First-principles data

Crystal; Space group; Case; Method; Remark; Volume per atom [Å³ per atom]; experiment
Ni₄Cu₃W; I4/mmm; -; MACE-MPA-0 (machine-learned potential); -; 12; -
SrCa2Cu9; R-3m; -1% biaxial strain in the (0001) plane; PET-OMat-S (machine-learned potential); -; 17; -
Ta4Ga3Al; Pmm2; -; r2SCAN+SOC; -; 16; -
tantalum; Fd3̄m; -; BEEF-vdW; -; 19; Ta (P-421m): volume = 18.41 Å³/atom (diffraction)
Al₃Ir; P6₃/mmc; -; TM; -; 15; -
ordered Sn₀.₅Ge₀.₅S₀.₅Se₁.₅; P2₁/m; +1.5% equibiaxial strain in (100); r2SCAN+D3(BJ); -; 24; -
Ni₂RhCr; F222; +1.2% equibiaxial strain in (001); GGA-PBEsol; doubtful: it relaxed to a cell whose proportions differ from the given one's by over 8%; 12; -
Pb₃Al₂La₂Ge; P3m1; -; PET-OMAD-S (machine-learned potential); -; 28; -
B19 IrMo; Pmma; -; PET-OMAD-S (machine-learned potential); -; 15; volume = 14.64 Å³/atom (diffraction)
AlCuAu₂Te₄; Fmm2; -; r²SCAN; -; 29; -
wurtzite magnesium selenide; P6₃mc; uniaxial strain ε = -0.75% along [112̄0]; r²SCAN; -; 26; -
IrCa₆O; P3̄1m; -; r2SCAN+rVV10; -; 31; -
MoCoSi; F-43m; -; GGA-PBEsol; -; 14; -
Ag₄Au; I4/mmm; -; PET-MAD-S 1.6 (machine-learned potential); -; 18; -
MoTaTe₄; Amm2; -; BEEF-vdW; -; 28; -
Ni₃CoCa₂; C2/m; uniaxial strain ε = +3.6% along [010]; GGA-PBEsol; -; 15; -